Calculations on MgZr3 (No. 194) with DFT-r2SCAN yield an enthalpy of formation of 0.05 eV per atom.
With DFT-PBEsol, we obtain for TlLiCu2Br4 (I222) a compression modulus of 15 GPa.
With DFT-HSE06, we obtain for ordered Rb0.5K0.5LiSe (No. 99) a theoretical band gap of 3.38 eV.
Calculations on Mg4Hg3S6Se (No. 160) (at 1 GPa) with optB88-vdW yield a theoretical minimum direct band gap of 0.325 eV.
Calculations on CdGeN2 (I-4m2) with rev-vdW-DF2 yield a lowest zone-centre optic mode frequency (negative when imaginary) of -62.25 cm⁻¹.
With DFT-HSE06, we obtain for CdAsP (No. 24) (remark: doubtful: it includes the strain energy of another functional's geometry) a mixing enthalpy with respect to I4122 CdAs2 and I4122 CdP2 of 23.55 meV per atom.
Calculations on Ba2RuRhGe2 (No. 115) (-1% uniaxial strain along [100]) with SCAN+rVV10 yield a density of electronic states g(E) within roughly 0.2 eV on either side of the Fermi level of 0.565 states/eV per atom, a strain energy per atom of 0.893 meV per atom and a uniaxial tensile stress (negative in compression) of -1.153 GPa.
With HSEsol, we obtain for B4P3Sb (No. 38) (+0.75% uniaxial strain along [001]) a theoretical minimum direct band gap of 1.203 eV.
Calculations on ordered Sc0.25Ga0.25Al0.5N (No. 111) (+1% biaxial strain in the (001) plane) with DFT-r2SCAN yield a volume per atom of 11.7 Å^3/atom.
With Stillinger-Weber (force field), we obtain for Hg3Zn2S5 (R3m) a Voigt–Reuss–Hill shear modulus of 27.60 GPa, a VRH-averaged elastic modulus E of 74.53 GPa, a C11 of 126.1 GPa, a C12 of 63.61 GPa, a C13 of 60.48 GPa and a C33 of 125.7 GPa.
With DFT-HSE06, we obtain for VPt3 (No. 69) a volume per atom of 14.9 Å^3/atom. Experiment gives VPt3 (Pm-3m) a volume of 14.49 Å³/atom (diffraction).
Calculations on Ta2MoN3 (No. 155) (+2% uniaxial strain along [0001]) with AM05 yield a density of electronic states g(E) within roughly 0.2 eV on either side of the Fermi level of 0.398 states/eV per atom.
With r2SCAN+rVV10, we obtain for ScSbNi2O6 (No. 146) (-1.5% biaxial strain in the (11-20) plane, other dimensions held) (remark: not the ground state) a total magnetic moment per atom of 0.40 μB per atom.
With DFT-PBEsol, we obtain for Y2PdAl6 (No. 164) a density of electronic states g(E) within roughly 0.2 eV on either side of the Fermi level of 0.477 states/eV per atom, a Voigt–Reuss–Hill shear modulus of 43.85 GPa, a VRH-averaged elastic modulus E of 113.3 GPa, a C11 of 163.8 GPa, a C12 of 43.29 GPa and a C13 of 69.90 GPa.
Calculations on CaRuO4 (No. 88) (-1% biaxial strain in the (001) plane) with DFT-PBEsol yield a largest local spin magnetic moment μ_spin of 0.798 μ_B, a strain energy per atom of 1.379 meV per atom and a direction-averaged in-plane stress σip (positive for tension) of -1.771 GPa.
With optB88-vdW, we obtain for CaLaRhCo (No. 38) a total magnetic moment per atom of 0.15 μB per atom.
With MACE-MPA-0 (machine-learned potential), we obtain for LaYGaSn (Amm2) an enthalpy of formation of -0.72 eV per atom.
Calculations on CoSnF6 (No. 148) with DFT-HSE06 yield a theoretical band gap of 4.15 eV.
Calculations on Ru2Ni (P-62m) with DFT-PBEsol yield a volume per atom of 12.5 Å^3/atom.
With DFT-r2SCAN, we obtain for Al6AsP3Sb2 (No. 1) a D_calc of 3.363 g/cm3, a mean nearest-neighbour distance of 2.428 Å, a cell parameter a of 7.024 Å, a b lattice parameter of 7.024 Å, a c of 7.026 Å and an Al-site bond length averaged over the 4 nearest neighbours of 2.489 Å.
Calculations on Ba4PtP (No. 10) with DFT-PBEsol yield an enthalpy of formation of -0.69 eV per atom.
Calculations on Ta2TiSi3C6 (P3m1) with DFT-PBEsol yield an enthalpy of formation of -0.01 eV per atom.
Calculations on wurtzite boron monophosphide (No. 186) (+1% biaxial strain in the (10-10) plane) with DFT-HSE06 yield a theoretical minimum direct band gap of 3.585 eV. As measured, BP (F-43m) has a smallest direct gap of 4.25 eV (film, photo- and electroreflectance).
With DFT-r2SCAN, we obtain for L12 MnNi3 (No. 221) a lowest zone-centre optic mode frequency (negative when imaginary) of 215.9 cm⁻¹.